Calculated properties

We ran HSE06 on InVO4 (I4_1/a, No. 88) and found that its volume is 10.9 Å3/atom. When InVO4 (Cmcm) is measured, the volume is 13.53 Å³/atom (diffraction).